{"formula": "hexagonal La2PdAgGe2", "sg": "P-6m2", "xc": "GGA-PBEsol", "mean atomic volume [Å³ per atom]": 22.9}
{"formula": "trigonal tin selenide", "sg": "P3m1", "xc": "DFT-LDA", "mean atomic volume [Å³ per atom]": 26.7, "lab value": "SnSe (Fm-3m): volume 27.27 Å³/atom (diffraction)"}